First-principles data

cubic perovskite BaMoO3 (space group Pm-3m), point defect Ag_Mo, 1/8 substitution by HSE06 (remark: doubtful) → energy of substitution 3.41 eV
orthorhombic barium metasilicate, point defect Ge_Si, 25% Ge doping by TPSSh → calculated maximum gap around the Fermi energy 5.493 eV, calculated electronic gap between occupied and empty levels 5.493 eV
Al1 Gd3 Mg1 S7 (space group P6_3), neutral point defect S_i, 24 atoms/cell by N12 → calculated maximum gap around the Fermi energy 0.354 eV, calculated electronic gap between occupied and empty levels 0.354 eV
barium zinc oxysulfide (space group Pca2_1) by HSE06 → volume 21.5 Å3/atom; vs experiment: BaZnOS (Cmcm): volume = 19.47 Å³/atom (240 K, diffraction)
PbVAsO6 (space group P312), (11-20) surface, 10.0 Å film by HISS+SOC → calculated VBM–CBM gap 3.42 eV
Al4 Ba1 O7 (space group P6_3/m) by PBEsol → elastic stiffness constant C44 82.69 GPa, Γ-point frequency of the computational cell's topmost phonon branch 876.4 cm-1, Hill-averaged Poisson ratio 0.267, longitudinal wave velocity of the polycrystalline aggregate 8.044 km/s, transverse elastic wave velocity in the polycrystal 4.537 km/s, Debye temperature (elastic) 664.4 K
MgHf2Zr (space group P4mm), (110) surface, 4.4 Å film by rev-vdW-DF2 → DOS near EF (about ±0.2 eV) 1.183 states/eV per atom
Mo1 S1 Se3 W1, neutral point defect V_Se (site 2 of 3) in a sheet, 36-atom supercell, elemental reference states by r2SCAN+D3(BJ)-ATM → formation enthalpy 2.87 eV
CeRh2Ge2 (space group I4/mmm), (100) surface, 4.1 Å film by PBEsol → DOS near EF (about ±0.2 eV) 2.006 states/eV per atom
Ag3 As1 Se4 (space group P-43m), point defect S_Se, 1/16 substitution by LDA → DOS near EF (about ±0.4 eV) 0.444 states/eV per atom
Cr2 Mo3 N2 Pd2 W1 (space group Fmmm) by r2SCAN (remark: doubtful) → ΔHf -0.13 eV per atom
CuAlBr4 (space group C2) by PBEsol → median ħω of optical transitions 7.691 eV
Fe1 Pt4(100) surface (space group I4/m), 6.1 Å slab by HSE12s → DOS near EF (about ±0.2 eV) 0.446 states/eV per atom, degree of spin polarisation around EF -11.87 %, largest atomic spin magnetic moment 3.900 Bohr magnetons
Nb3Au (space group Pm-3n), Rh substituting for Au, 1 in 8 by r2SCAN → energy of substitution -0.79 eV
η2-AlCu (space group C2/m), Ga substituting for Cu (site 2 of 3), 10% Ga by HSEsol → DOS near EF (about ±0.4 eV) 0.189 states/eV per atom
Cd3 Mg1 Se4 (space group P3m1), neutral point defect V_Cd (site 2 of 3), 32 atoms/cell by LDA → largest atomic spin magnetic moment 0.000 Bohr magnetons
Cd3 Cs1 Li1 O4 (space group Cm) by HISS → calculated maximum gap around the Fermi energy 3.010 eV, calculated electronic gap between occupied and empty levels 3.010 eV
palladium tetrafluoride (space group Cmce), atomically thin sheet, 2L by MS1 → calculated VBM–CBM gap 0.00 eV
Au1 Pd1 Pt1 Ti1(100) surface (space group I-4m2), 3.9 Å slab by r2SCAN+SOC → work function φ 5.10 eV
Cu2 Ga1 Pt1 Sc4 (space group R-3m) by HSE06 → DOS near EF (about ±0.4 eV) 0.493 states/eV per atom
Ca1 Si1 Sr1 (space group F-43m) by HSE06 → unit-cell parameter a 7.407 angstrom, density ρ 2.546 g cm⁻³, average distance from each atom to its closest neighbor 3.207 angstrom, shortest nearest-neighbor distance 3.207 angstrom
Fe1 Ga2 Y8(100) surface (space group C2/m), 8.5 Å slab by MS0 → DOS near EF (about ±0.2 eV) 0.584 states/eV per atom
Nb4 O5 (space group P4_2/nmc) by r2SCAN → DOS near EF (about ±0.4 eV) 0.293 states/eV per atom
CdSn3At8 (space group Pm) by HSE06 → effective mass of electrons 0.23 m₀
C3 N4 Ti2 W5 (space group P3m1), point defect P_N (site 2 of 4), 8.33% P doping by r2SCAN → DOS near EF (about ±0.4 eV) 0.349 states/eV per atom
CaPbTi2O6 (space group Amm2), neutral Ti vacancy, 30-atom cell by HSE06 → calculated maximum gap around the Fermi energy 1.779 eV, calculated electronic gap between occupied and empty levels 1.779 eV
Pt1 Se6 V2 (space group C2/m) by r2SCAN+D3(BJ) → volume 20.7 Å3/atom
Co2 Hf1 Si2 (space group Fmmm) by HISS+SOC → DOS near EF (about ±0.4 eV) 0.263 states/eV per atom
TiWO5 (space group Cm), (010) surface, 7.6 Å film by HSE06 → calculated minimum vertical band gap 4.013 eV
Ni1 Pt3 Si3 Ti1 (space group Cmm2) by r2SCAN → DOS near EF (about ±0.4 eV) 0.499 states/eV per atom
Al4 Ca2 Cu1 Ga3 (space group P-4m2), neutral point defect Ga_Al (site 1 of 3), 30-atom supercell, elemental reference states by HSE06 (remark: doubtful: it includes the strain energy of another functional's geometry) → formation enthalpy 0.03 eV
Nb2IrPd (space group P4/mmm), (110) surface, 6.0 Å film by r2SCAN+rVV10 → work function φ 4.31 eV